Calculations on Ba2Bi2SY2 (space group I4/mmm, No. 139) with r2SCAN yield a mean atomic volume of 35.0 Å3/atom.
Calculations on tetragonal Fe2B (space group I4/mcm) with PBEsol yield a mean atomic volume of 8.7 Å3/atom. When Fe2B (I4/mcm) is measured, the volume is 9.24 Å³/atom (diffraction).
With PET-MAD-S 1.6+D3(BJ) (machine-learned potential), we obtain for Cd2MgTe3 (space group Cmc2_1, No. 36) a mean atomic volume of 34.0 Å3/atom.
Calculations on Bi2Cs2CuK3 (space group R3m, No. 160) with PBEsol+D3(BJ) yield a mean atomic volume of 35.9 Å3/atom.
With PBEsol, we obtain for Ti4C2AsP (space group P-6m2) a mean atomic volume of 12.6 Å3/atom.
Calculations on PtCo2CuAl4 (space group I4/mmm) with r2SCAN yield a mean atomic volume of 12.7 Å3/atom.
With PBEsol, we obtain for BaMgO8Se2 (space group R-3, No. 148) a mean atomic volume of 13.6 Å3/atom.
Calculations on Ag3AlGaPt (space group Pm, No. 6) with PBEsol yield a mean atomic volume of 15.8 Å3/atom.
With PBEsol, we obtain for AlFeLa2O6 (space group I4/m, No. 87) (remark: not the ground state) a mean atomic volume of 11.4 Å3/atom.
With r²SCAN+D3(BJ), we obtain for SSb4Te5 (space group C2/m, No. 12) a mean atomic volume of 31.4 Å3/atom.
With PET-OMat-S+D3(BJ) (machine-learned potential), we obtain for Ba3Zn2NiO6 (space group C2) a mean atomic volume of 17.1 Å3/atom.
With PBEsol, we obtain for ZrVCo (space group Imma) a mean atomic volume of 14.5 Å3/atom.
Calculations on Ag5Cu (space group Amm2) with PBEsol yield a mean atomic volume of 15.9 Å3/atom.
Calculations on CdHgTe2 (space group P3m1) with r2SCAN yield a mean atomic volume of 35.4 Å3/atom.
With r²SCAN+D3(BJ), we obtain for I2NbSeTe (space group C2/m, No. 12) a mean atomic volume of 31.6 Å3/atom.
Calculations on Mo2NbPt2Si6 (space group Cm, No. 8) with HSE12s yield a mean atomic volume of 14.2 Å3/atom.
With HSE06, we obtain for LuO2 (space group C2/m, No. 12) a mean atomic volume of 12.2 Å3/atom.
Calculations on Fe2HfO9Sr3 (space group P-3m1, No. 164) with r2SCAN yield a mean atomic volume of 12.1 Å3/atom.
With r2SCAN, we obtain for AsRuTe (space group P2_1/c, No. 14) a mean atomic volume of 19.9 Å3/atom.
With rVV10, we obtain for As4O3S (space group P1, No. 1) a mean atomic volume of 19.2 Å3/atom.
With PET-OMat-S (machine-learned potential), we obtain for B20 NiSi (space group P2_13, No. 198) a mean atomic volume of 11.4 Å3/atom. Experimentally, NiSi (Pnma) has a volume of 12.15 Å³/atom (diffraction).
Calculations on Ga2SSeTe (space group Cc, No. 9) with SG4 yield a mean atomic volume of 26.4 Å3/atom.
Calculations on A15 GeNb3 (space group Pm-3n, No. 223) with PET-MAD-S 1.6 (machine-learned potential) yield a mean atomic volume of 17.2 Å3/atom. Measurements on GeNb3 (Pm-3n) find a volume of 17.25 Å³/atom (diffraction).
With r2SCAN, we obtain for chalcopyrite BCuSe2 a mean atomic volume of 16.9 Å3/atom.